Calculated properties

Q: What does LDA give for La2Ag2Zr3O10 (I4/mmm)?
A: The density is 6.626 g/cm³, the mean distance to the nearest neighbour is 2.078 Å, the lattice constant a is 3.982 Å, the lattice constant c is 29.32 Å and the mean distance from the Zr site to its first shell of neighbours is 2.027 Å.

Task: estimate the r2SCAN result for TaCoCuAl (Pmm2).
Answer: density 10.12 g/cm³, mean distance to the nearest neighbour 2.429 Å, lattice constant a 2.716 Å, lattice constant b 3.885 Å, lattice constant c 5.136 Å and mean distance from the Ta site to its 12 nearest neighbours 2.716 Å

As measured, Hf2Si (I4/mcm) has a density of 11.685 g/cm³ (X-ray).
Task: estimate the PBE result for Hf2Si (R-3m).
Answer: density 10.16 g/cm³, mean distance to the nearest neighbour 2.604 Å, lattice constant a 3.749 Å, lattice constant c 15.50 Å and mean distance from the Hf site to its 3 nearest neighbours 2.604 Å

Task: estimate the PBE result for Sb2AlP2As (P3m1).
Answer: density 3.606 g/cm³, mean distance to the nearest neighbour 2.541 Å, lattice constant a 3.875 Å, lattice constant c 14.43 Å and mean distance from the Sb site to its 4 nearest neighbours 2.968 Å

Task: estimate the PBEsol result for PdCu2 (P-3m1).
Answer: density 10.27 g/cm³, mean distance to the nearest neighbour 2.536 Å, lattice constant a 2.643 Å, lattice constant c 6.243 Å and mean distance from the Cu site to its 12 nearest neighbours 2.601 Å

When GaAs (F-43m) is measured, the density is 5.3 g/cm³ (cubic, single crystal) and a = 5.653 Å (cubic zinc blende, XRD peak at bulk reference position).
Q: What does PBE give for zinc blende GaAs?
A: The density is 5.066 g/cm³, the mean distance to the nearest neighbour is 2.488 Å, the lattice constant a is 5.745 Å and the shortest distance from Ga to another atom is 2.488 Å.

In experiments on WO3 (P6/mmm), a = 7.298, c = 3.899 Å (diffraction). In experiments on WO3 (P21/c), the density is 7.16 g/cm³.
Task: estimate the PBEsol result for hexagonal WO3 (P6/mmm).
Answer: density 6.381 g/cm³, mean distance to the nearest neighbour 1.906 Å, lattice constant a 7.408 Å, lattice constant c 3.808 Å and shortest distance from W to another atom 1.904 Å

Task: estimate the PBE result for CoAg (R-3m).
Answer: density 9.516 g/cm³, mean distance to the nearest neighbour 2.710 Å, lattice constant a 2.710 Å, lattice constant c 13.73 Å and shortest distance from Ag to another atom 2.710 Å

Task: estimate the r2SCAN result for Zn2STe (Cm).
Answer: density 5.061 g/cm³, mean distance to the nearest neighbour 2.411 Å, lattice constant a 26.63 Å, lattice constant b 4.077 Å, lattice constant c 7.048 Å and β of the conventional cell 94.86 °

Measurements on AgInS2 (chalcopyrite, I-42d) find a density of 5 g/cm³ (X-ray).
Task: estimate the r2SCAN result for AgInS2 (Aem2).
Answer: density 4.810 g/cm³, mean distance to the nearest neighbour 2.460 Å, lattice constant a 8.313 Å, lattice constant b 8.279 Å and lattice constant c 11.51 Å

Experimentally, CsVBr3 (P63/mmc) has a = 7.56, c = 6.32 Å (CsNiCl3 type).
Task: estimate the PBEsol result for CsVBr3 (P6_3/mmc).
Answer: density 4.560 g/cm³, mean distance to the nearest neighbour 2.831 Å, lattice constant a 7.463 Å, lattice constant c 6.396 Å and mean distance from the V site to its 8 nearest neighbours 2.754 Å

Q: What does PBE give for ScLu2AlO6 (P-6m2)?
A: The density is 6.867 g/cm³, the mean distance to the nearest neighbour is 2.017 Å, the lattice constant a is 3.482 Å, the lattice constant c is 11.93 Å and the mean distance from the Lu site to its 6 nearest neighbours is 2.257 Å.

Task: estimate the PBEsol result for MnPtAgPb (P4/nmm).
Answer: density 13.09 g/cm³ and mean distance to the nearest neighbour 2.807 Å

Task: estimate the PBE+D3(BJ) result for PbSiAs2 (R3m).
Answer: density 5.637 g/cm³, mean distance to the nearest neighbour 2.458 Å, lattice constant a 3.883 Å, lattice constant c 26.07 Å and mean distance from the Si site to its 4 nearest neighbours 2.430 Å

Task: estimate the PBEsol result for NbWIr2O8 (Pm).
Answer: density 9.879 g/cm³, mean distance to the nearest neighbour 1.961 Å, lattice constant a 4.736 Å, lattice constant b 3.005 Å, lattice constant c 9.321 Å and β of the conventional cell 90.28 °

Q: What does PBE give for In2GaAlN4 (Fmm2)?
A: The density is 5.902 g/cm³, the mean distance to the nearest neighbour is 1.986 Å, the lattice constant a is 6.726 Å, the lattice constant b is 13.52 Å, the lattice constant c is 9.463 Å and the mean distance from the N site to its 4 nearest neighbours is 2.065 Å.